MnGeP2 (space group I-42d) by HSE06+D3 (remark: D3 may have made this false) -> V/N 20.2 Å^3/atom
Tl2TeI6 (space group P2_1/c) by r2SCAN -> V/N 42.4 Å^3/atom; vs experiment: volume = 40.12 Å³/atom (diffraction)